First-principles data

Task: estimate the r²SCAN+rVV10 result for NiPdSn2S6 (space group Cm) (on the lattice of PdPtSn2S6).
Answer: calculated smallest direct gap 1.152 eV

Q: What does HSE06 give for Mg2 O8 V3 (space group C2/m)?
A: The volume is 10.2 Å3/atom.

Q: What does PBEsol give for Co1 Pu2 (space group P-62m)?
A: The DOS near E_F (about ±0.2 eV) is 3.404 states/eV per atom, the DOS spin polarization near E_F is 71.24 % and the largest atomic spin magnetic moment is 4.755 μ_B.

Task: estimate the HSE06 result for MgPd2Ag (space group F-43m).
Answer: calculated energy gap 0.00 eV

Q: What does optB88-vdW give for In2 Mg1 Sn2 Zn1 (space group Ibam) (remark: doubtful: it includes the strain energy of another functional's geometry)?
A: The enthalpy of formation is 0.00 eV per atom.

Q: What does r²SCAN+rVV10 give for PbSnO₃ (lead metastannate) (space group C2/m) (biaxial ε_∥ = -1.5%, (001) plane)?
A: The volume is 14.9 Å3/atom.
Experimentally, unstrained PbSnO3 (Fd-3m) has a volume of 15.39 Å³/atom (diffraction).

Task: estimate the SOGGA11 result for Nb₂GaC (niobium gallium carbide) (space group R3m).
Answer: enthalpy of formation -0.71 eV per atom

Task: estimate the r²SCAN+D3(BJ) result for VF₄ (vanadium(IV) fluoride) (space group P2₁/c) (spin-polarized, FM).
Answer: volume 12.1 Å3/atom
Experiment gives VF4 (P21/c) a volume of 12.83 Å³/atom (diffraction).

Task: estimate the HSE06 result for Cd1 Cs4 Mg1 Si2 (space group C2/m).
Answer: calculated smallest direct gap 0.714 eV

Q: What does r²SCAN+rVV10 give for Br6 Ni2 Pb1 (space group P-31m)?
A: The m_h* (harmonic average over directions) is 1.992 mₑ, the shear modulus (VRH average) is 7.94 GPa, the isotropic Young's modulus in the Voigt–Reuss–Hill (VRH) scheme is 21.27 GPa, the C11 is 64.07 GPa, the C12 is 24.53 GPa and the C13 is 7.42 GPa.

Q: What does r2SCAN give for ordered Fe₃Sn₀.₅Si₀.₅ (space group P4/mmm) (AFM stacking of FM (100) layers)?
A: The DOS near E_F (about ±0.2 eV) is 0.673 states/eV per atom, the DOS spin polarization near E_F is 3.48 % and the largest atomic spin magnetic moment is 2.918 μ_B.

Task: estimate the PBEsol result for Ag5Au2 (space group I4/mmm) (+2% biaxial strain in the (100) plane).
Answer: volume 17.1 Å3/atom